Relaxed structures from a DFT study of interstitial Au in LiNbO3 (R3c)

They can include metastable forms and reference structures, such as a clean host or a free molecule. Learned potentials proposed many of the starting structures, and made any amorphous part.

A periodic cell (AuLi16Nb16O48, charge +3, net moment 2 μB), relaxed in DD-RSH-CAM with forces of up to 0.14 eV/Å left:
81
Lattice="-5.1376 -8.8986 0 -10.2753 0 0 -5.1376 -2.9662 -9.2559" pbc="T T T"
Li -10.282 -2.993 -9.211
Li -5.137 -3.015 -8.851
Nb -10.292 -5.975 -8.554
Nb -18.008 -10.422 -8.537
Nb -12.83 -10.428 -8.542
Nb -15.416 -5.971 -8.479
O -14.455 -10.681 -7.694
O -17.39 -8.911 -7.689
O -12.225 -8.906 -7.681
O -14.424 -7.277 -7.665
O -9.283 -7.277 -7.67
O -11.912 -6.218 -7.684
O -6.784 -6.193 -7.693
O -9.679 -4.468 -7.672
O -11.851 -2.818 -7.695
O -9.346 -10.673 -7.621
O -14.811 -4.462 -7.62
O -6.69 -2.816 -7.645
Li -15.424 -8.98 -7.156
Li -10.291 -8.959 -7.04
Li -12.838 -4.475 -7.003
Li -7.712 -4.473 -7
Nb -12.824 -7.461 -6.268
Nb -7.798 -7.436 -6.285
Nb -10.281 -3.04 -6.248
Nb -5.143 -2.979 -6.169
O -16.057 -10.385 -5.408
O -13.848 -8.76 -5.398
O -16.375 -7.644 -5.408
O -13.464 -5.955 -5.365
O -8.331 -5.946 -5.37
O -11.311 -4.307 -5.372
O -8.681 -3.243 -5.35
O -10.922 -10.375 -5.307
O -8.733 -8.744 -5.349
O -11.227 -7.687 -5.343
O -6.172 -4.307 -5.334
O -13.821 -3.242 -5.315
Li -15.429 -5.946 -4.668
Li -10.264 -5.923 -4.674
Li -12.83 -1.576 -4.68
Li -7.768 -1.525 -4.687
Nb -15.489 -8.86 -4.176
Nb -10.285 -8.913 -3.974
Nb -12.865 -4.581 -3.963
Nb -7.65 -4.478 -3.953
O -9.344 -4.766 -3.095
O -4.205 -4.777 -3.054
O -12.276 -2.981 -3.091
O -9.285 -1.257 -3.061
O -11.896 -9.155 -3.019
O -6.705 -9.187 -3.049
O -14.857 -7.487 -3.036
O -9.66 -7.422 -3.037
O -11.844 -5.802 -3.04
O -6.713 -5.778 -3.034
O -7.122 -2.963 -3.03
O -4.132 -1.319 -3.045
Li -12.899 -7.422 -2.384
Li -7.673 -7.44 -2.395
Li -5.134 -3.065 -2.373
Au -10.277 -2.995 -2.252
Li -15.428 -8.897 -1.688
Nb -2.7 -1.482 -1.661
Nb -10.265 -6.091 -1.625
Nb -5.14 -5.97 -1.608
Nb -7.632 -1.442 -1.65
O -6.108 -7.351 -0.754
O -10.905 -4.469 -0.751
O -8.711 -2.826 -0.75
O -11.191 -1.654 -0.77
O -13.577 -8.925 -0.742
O -8.343 -8.905 -0.731
O -11.298 -7.297 -0.721
O -13.8 -6.228 -0.736
O -8.658 -6.221 -0.727
O -5.751 -4.458 -0.732
O -3.589 -2.812 -0.743
O -6.096 -1.728 -0.705
Li -12.857 -4.501 -0.094
Li -7.705 -4.504 -0.086

A periodic cell (AuLi16Nb16O48, charge +1), relaxed in HSE06 with forces of up to 0.15 eV/Å left:
81
Lattice="-5.1376 -8.8986 0 -10.2753 0 0 -5.1376 -2.9662 -9.2559" pbc="T T T"
Li -10.289 -3.036 -8.817
Nb -17.98 -10.431 -8.564
Nb -12.854 -10.446 -8.563
Nb -15.413 -5.961 -8.586
Nb -10.273 -5.977 -8.566
O -9.336 -10.662 -7.705
O -17.337 -8.908 -7.7
O -12.226 -8.927 -7.693
O -14.418 -7.295 -7.686
O -9.27 -7.273 -7.678
O -11.918 -6.205 -7.715
O -6.763 -6.206 -7.683
O -14.788 -4.459 -7.681
O -6.713 -2.855 -7.694
O -14.486 -10.671 -7.638
O -9.675 -4.458 -7.63
O -11.842 -2.828 -7.641
Li -10.265 -8.947 -7.145
Li -15.425 -8.976 -6.952
Li -12.84 -4.499 -6.974
Li -7.734 -4.487 -6.984
Nb -12.917 -7.451 -6.308
Nb -7.672 -7.445 -6.279
Nb -5.14 -3.036 -6.258
Nb -10.278 -3.002 -6.185
O -10.931 -10.367 -5.439
O -13.844 -8.768 -5.371
O -8.698 -8.782 -5.428
O -16.348 -7.678 -5.359
O -11.207 -7.622 -5.419
O -8.348 -5.951 -5.371
O -13.465 -5.934 -5.414
O -6.165 -4.344 -5.394
O -13.767 -3.238 -5.407
O -16.064 -10.386 -5.338
O -11.287 -4.349 -5.333
O -8.653 -3.245 -5.347
Li -17.968 -10.36 -4.651
Li -15.376 -5.992 -4.64
Li -10.28 -5.944 -4.648
Li -7.741 -1.558 -4.626
Nb -10.318 -8.844 -4.167
Nb -12.794 -4.494 -3.952
Nb -15.404 -8.94 -3.903
Nb -7.726 -4.563 -3.948
O -9.691 -7.431 -3.06
O -4.157 -4.991 -3.118
O -9.368 -4.76 -3.066
O -7.276 -2.967 -3.069
O -11.826 -9.184 -3.042
O -6.742 -9.161 -3.02
O -14.773 -7.471 -2.999
O -11.841 -5.806 -3.043
O -6.717 -5.825 -3.024
O -12.22 -2.974 -3.025
Au -5.052 -3.025 -3.022
O -9.262 -1.343 -3.028
O -4.05 -1.11 -3.042
Li -7.704 -7.489 -2.358
Li -10.245 -3.009 -2.367
Li -12.864 -7.449 -2.34
Li -10.261 -8.958 -1.655
Nb -10.271 -5.972 -1.618
Nb -5.155 -5.999 -1.58
Nb -7.709 -1.516 -1.597
Nb -2.564 -1.545 -1.601
O -11.226 -7.376 -0.76
O -13.492 -8.894 -0.748
O -8.44 -8.921 -0.731
O -6.166 -7.328 -0.736
O -13.775 -6.206 -0.721
O -8.649 -6.201 -0.73
O -10.91 -4.459 -0.735
O -5.774 -4.506 -0.663
O -8.691 -2.837 -0.715
O -11.195 -1.728 -0.726
O -6.056 -1.607 -0.683
O -3.507 -2.823 -0.64
Li -12.847 -4.506 -0.009
Li -7.689 -4.505 -0.03
Li -10.273 -0.03 -0.039

A periodic cell (AuLi16Nb16O48, charge +3), relaxed in HSE06 with forces of up to 0.25 eV/Å left:
81
Lattice="-5.1376 -8.8986 0 -10.2753 0 0 -5.1376 -2.9662 -9.2559" pbc="T T T"
Li -5.173 -2.974 -9.202
Li -10.308 -2.976 -8.821
Nb -12.874 -10.426 -8.551
Nb -15.431 -5.967 -8.565
Nb -17.985 -10.419 -8.529
Nb -10.29 -5.927 -8.48
O -9.344 -10.651 -7.674
O -17.361 -8.881 -7.676
O -12.221 -8.904 -7.712
O -14.443 -7.317 -7.682
O -9.304 -7.265 -7.694
O -11.936 -6.212 -7.715
O -6.794 -6.197 -7.693
O -14.796 -4.467 -7.678
O -6.715 -2.835 -7.711
O -14.489 -10.655 -7.616
O -9.624 -4.45 -7.596
O -11.85 -2.786 -7.596
Li -10.285 -8.96 -7.162
Li -15.457 -8.972 -7.03
Li -12.842 -4.483 -6.995
Li -7.672 -4.477 -6.993
Nb -12.944 -7.462 -6.331
Nb -7.678 -7.458 -6.259
Nb -5.14 -3.024 -6.25
Nb -10.259 -2.995 -6.15
O -10.947 -10.387 -5.395
O -8.717 -8.779 -5.38
O -16.357 -7.672 -5.352
O -11.231 -7.641 -5.404
O -13.454 -5.95 -5.447
O -8.338 -5.939 -5.352
O -11.27 -4.351 -5.358
O -6.156 -4.33 -5.39
O -16.093 -10.385 -5.304
O -13.87 -8.78 -5.344
O -13.805 -3.247 -5.344
O -8.646 -3.2 -5.279
Li -15.38 -5.944 -4.717
Li -10.278 -5.938 -4.655
Li -12.901 -1.552 -4.719
Li -7.672 -1.575 -4.606
Nb -10.369 -8.835 -4.188
Nb -15.373 -8.988 -3.973
Nb -7.699 -4.571 -3.964
Nb -12.791 -4.519 -3.959
O -4.109 -5.002 -3.171
O -6.818 -9.156 -3.053
O -11.768 -5.825 -3.071
O -6.692 -5.829 -3.068
O -6.974 -2.962 -3.07
O -11.86 -9.17 -3.012
O -14.79 -7.508 -2.987
O -9.674 -7.52 -3.033
O -9.3 -4.742 -3.03
O -12.268 -2.986 -3.02
O -9.269 -1.369 -3.044
O -4.251 -1.372 -3.043
Li -12.801 -7.434 -2.396
Li -7.752 -7.401 -2.38
Li -10.237 -3.061 -2.356
Au -5.147 -2.963 -2.203
Li -10.305 -8.907 -1.659
Nb -5.093 -6.108 -1.671
Nb -2.47 -1.413 -1.711
Nb -10.295 -5.962 -1.612
Nb -7.771 -1.431 -1.545
O -5.79 -4.366 -0.911
O -3.674 -2.835 -0.857
O -8.462 -8.938 -0.747
O -13.587 -8.841 -0.732
O -11.257 -7.354 -0.74
O -6.161 -7.287 -0.744
O -13.797 -6.165 -0.71
O -8.654 -6.221 -0.746
O -10.922 -4.453 -0.741
O -8.733 -2.82 -0.746
O -11.25 -1.722 -0.709
O -6.197 -1.464 -0.499
Li -7.722 -4.496 -0.151
Li -12.868 -4.484 -0.075

A periodic cell (AuLi16Nb16O48, charge +1), relaxed in DD-RSH-CAM with forces of up to 0.16 eV/Å left:
81
Lattice="-5.1376 -8.8986 0 -10.2753 0 0 -5.1376 -2.9662 -9.2559" pbc="T T T"
Li -10.29 -3.037 -8.822
Nb -17.978 -10.432 -8.565
Nb -12.855 -10.442 -8.562
Nb -15.416 -5.963 -8.585
Nb -10.271 -5.977 -8.565
O -9.324 -10.676 -7.705
O -17.36 -8.911 -7.7
O -12.244 -8.93 -7.692
O -14.407 -7.274 -7.683
O -9.263 -7.254 -7.674
O -11.902 -6.221 -7.711
O -6.749 -6.221 -7.68
O -14.81 -4.465 -7.679
O -6.708 -2.833 -7.692
O -14.475 -10.688 -7.639
O -9.695 -4.46 -7.631
O -11.835 -2.812 -7.643
Li -10.262 -8.947 -7.153
Li -15.428 -8.977 -6.962
Li -12.842 -4.497 -6.979
Li -7.734 -4.486 -6.991
Nb -12.916 -7.454 -6.307
Nb -7.67 -7.444 -6.276
Nb -5.141 -3.037 -6.263
Nb -10.28 -3.002 -6.189
O -10.899 -10.376 -5.425
O -13.85 -8.75 -5.371
O -8.703 -8.76 -5.421
O -16.361 -7.69 -5.358
O -11.217 -7.648 -5.409
O -8.327 -5.952 -5.369
O -13.443 -5.943 -5.414
O -6.169 -4.313 -5.381
O -13.79 -3.259 -5.397
O -16.045 -10.393 -5.338
O -11.296 -4.328 -5.326
O -8.67 -3.26 -5.346
Li -17.968 -10.359 -4.662
Li -10.28 -5.943 -4.661
Li -15.374 -5.987 -4.648
Li -7.739 -1.56 -4.634
Nb -10.31 -8.846 -4.158
Nb -15.404 -8.941 -3.905
Nb -7.732 -4.556 -3.945
Nb -12.794 -4.508 -3.95
O -9.712 -7.432 -3.055
O -4.14 -5.003 -3.121
O -9.361 -4.778 -3.064
O -7.296 -2.973 -3.067
O -11.807 -9.199 -3.04
O -6.729 -9.18 -3.019
O -14.795 -7.477 -2.996
O -11.831 -5.792 -3.041
O -6.712 -5.798 -3.021
O -12.253 -2.987 -3.022
Au -5.061 -3.021 -2.994
O -9.255 -1.324 -3.028
O -4.045 -1.087 -3.034
Li -7.7 -7.487 -2.37
Li -10.252 -3.008 -2.381
Li -12.868 -7.45 -2.349
Li -10.259 -8.957 -1.661
Nb -10.269 -5.973 -1.614
Nb -5.149 -5.997 -1.586
Nb -7.71 -1.516 -1.599
Nb -2.569 -1.54 -1.602
O -11.231 -7.36 -0.762
O -13.473 -8.899 -0.748
O -8.42 -8.921 -0.729
O -6.17 -7.305 -0.735
O -13.787 -6.222 -0.719
O -8.66 -6.214 -0.729
O -10.891 -4.465 -0.733
O -5.749 -4.51 -0.663
O -8.698 -2.817 -0.712
O -11.211 -1.741 -0.725
O -6.068 -1.623 -0.689
O -3.513 -2.803 -0.641
Li -12.848 -4.505 -0.017
Li -7.685 -4.504 -0.04
Li -10.273 -0.029 -0.05

A periodic cell (AuLi16Nb16O48, charge +3), relaxed in DD-RSH-CAM with forces of up to 0.10 eV/Å left:
81
Lattice="-5.1376 -8.8986 0 -10.2753 0 0 -5.1376 -2.9662 -9.2559" pbc="T T T"
Li -5.174 -2.972 -9.207
Li -10.314 -2.979 -8.821
Nb -12.877 -10.426 -8.554
Nb -15.432 -5.967 -8.564
Nb -17.984 -10.419 -8.526
Nb -10.29 -5.926 -8.478
O -9.332 -10.664 -7.672
O -17.383 -8.886 -7.672
O -12.245 -8.91 -7.707
O -14.436 -7.294 -7.678
O -9.299 -7.245 -7.691
O -11.919 -6.228 -7.71
O -6.779 -6.215 -7.688
O -14.819 -4.469 -7.678
O -6.708 -2.815 -7.713
O -14.48 -10.673 -7.62
O -9.645 -4.452 -7.596
O -11.842 -2.769 -7.599
Li -10.288 -8.962 -7.172
Li -15.458 -8.971 -7.042
Li -12.842 -4.482 -7.001
Li -7.671 -4.476 -7.001
Nb -12.946 -7.46 -6.329
Nb -7.677 -7.458 -6.253
Nb -10.256 -2.996 -6.152
Nb -5.138 -3.025 -6.249
O -10.926 -10.391 -5.391
O -8.726 -8.758 -5.373
O -11.248 -7.665 -5.395
O -13.434 -5.952 -5.446
O -11.275 -4.328 -5.354
O -6.164 -4.311 -5.39
O -16.066 -10.389 -5.302
O -13.882 -8.755 -5.342
O -16.372 -7.691 -5.348
O -8.315 -5.94 -5.349
O -13.816 -3.261 -5.347
O -8.659 -3.215 -5.275
Li -15.378 -5.94 -4.722
Li -10.278 -5.933 -4.661
Li -12.898 -1.553 -4.732
Li -7.67 -1.581 -4.61
Nb -10.371 -8.843 -4.18
Nb -15.373 -8.988 -3.973
Nb -7.692 -4.57 -3.96
Nb -12.793 -4.519 -3.959
O -4.094 -5.015 -3.17
O -6.803 -9.181 -3.05
O -11.756 -5.802 -3.07
O -6.684 -5.814 -3.07
O -6.981 -2.97 -3.065
O -11.851 -9.179 -3.005
O -14.812 -7.51 -2.984
O -9.692 -7.528 -3.027
O -9.282 -4.756 -3.027
O -12.29 -2.991 -3.023
O -4.255 -1.363 -3.032
O -9.258 -1.349 -3.045
Li -12.8 -7.428 -2.404
Li -7.752 -7.401 -2.389
Li -10.232 -3.063 -2.36
Au -5.146 -2.956 -2.208
Li -10.307 -8.902 -1.661
Nb -5.094 -6.109 -1.677
Nb -2.477 -1.417 -1.712
Nb -10.29 -5.965 -1.612
Nb -7.773 -1.423 -1.543
O -5.77 -4.365 -0.915
O -3.686 -2.822 -0.858
O -8.443 -8.941 -0.752
O -13.57 -8.843 -0.726
O -11.264 -7.335 -0.742
O -6.168 -7.262 -0.74
O -13.811 -6.18 -0.708
O -8.665 -6.236 -0.744
O -10.897 -4.46 -0.737
O -8.74 -2.796 -0.744
O -11.272 -1.744 -0.707
O -6.208 -1.476 -0.505
Li -7.724 -4.494 -0.161
Li -12.866 -4.491 -0.077

A periodic cell (AuLi16Nb16O48, charge +2, atomic moments summing to 0.9 μB), relaxed in r2SCAN with forces of up to 0.33 eV/Å left:
81
Lattice="-5.1376 -8.8986 0 -10.2753 0 0 -5.1376 -2.9662 -9.2559" pbc="T T T"
Li -10.258 -3.001 -9.255
Li -5.159 -3.04 -8.842
Nb -17.998 -10.438 -8.554
Nb -12.846 -10.443 -8.565
Nb -15.433 -5.969 -8.584
Nb -10.29 -5.96 -8.59
O -14.529 -10.638 -7.709
O -17.31 -8.907 -7.682
O -12.164 -8.89 -7.701
O -9.323 -7.372 -7.706
O -14.421 -7.31 -7.69
O -11.949 -6.157 -7.688
O -6.853 -6.163 -7.744
O -9.607 -4.445 -7.686
O -11.882 -2.913 -7.68
O -9.395 -10.633 -7.623
O -14.769 -4.456 -7.625
O -6.726 -2.883 -7.635
Li -15.396 -8.948 -7.144
Li -12.875 -4.505 -6.952
Li -7.711 -4.498 -7.008
Li -10.318 -8.978 -6.943
Nb -12.821 -7.459 -6.291
Nb -7.823 -7.457 -6.346
Nb -10.307 -3.031 -6.266
Nb -5.124 -2.994 -6.199
O -16.333 -7.519 -5.452
O -16.131 -10.351 -5.416
O -13.859 -8.824 -5.425
O -8.707 -8.819 -5.369
O -11.182 -7.668 -5.359
O -13.52 -5.931 -5.366
O -8.41 -5.917 -5.427
O -11.289 -4.387 -5.373
O -8.624 -3.193 -5.381
O -10.999 -10.392 -5.335
O -6.146 -4.415 -5.337
O -13.756 -3.2 -5.32
Li -10.285 -6.019 -4.659
Li -12.869 -10.379 -4.643
Li -15.381 -5.929 -4.65
Li -12.86 -1.557 -4.613
Nb -15.522 -8.777 -4.204
Nb -7.639 -4.549 -4.01
Nb -10.27 -8.965 -3.921
Nb -12.866 -4.573 -3.938
O -9.437 -4.984 -3.17
O -6.763 -9.132 -3.058
O -14.803 -7.389 -3.068
O -4.273 -4.688 -3.053
O -12.158 -2.979 -3.066
O -4.123 -1.443 -3.062
O -11.959 -9.152 -3.036
O -9.605 -7.493 -2.988
O -11.902 -5.896 -3.009
O -6.752 -5.871 -3.027
Au -9.949 -3.033 -2.974
O -7.138 -2.978 -3.034
O -9.321 -1.115 -2.99
Li -12.888 -7.485 -2.354
Li -7.741 -7.478 -2.313
Li -5.145 -3.022 -2.345
Li -15.448 -8.928 -1.666
Nb -10.311 -6.031 -1.576
Nb -5.144 -5.963 -1.598
Nb -7.682 -1.485 -1.589
Nb -2.58 -1.537 -1.618
O -5.855 -4.425 -0.753
O -13.651 -8.895 -0.71
O -8.39 -8.899 -0.746
O -11.318 -7.414 -0.732
O -6.08 -7.418 -0.746
O -13.76 -6.163 -0.715
O -8.612 -6.185 -0.732
O -10.963 -4.506 -0.679
O -8.67 -2.864 -0.708
O -3.567 -2.908 -0.749
O -6.015 -1.676 -0.732
O -11.166 -1.585 -0.698
Li -12.838 -4.499 -0.051
Li -7.737 -4.508 -0.028
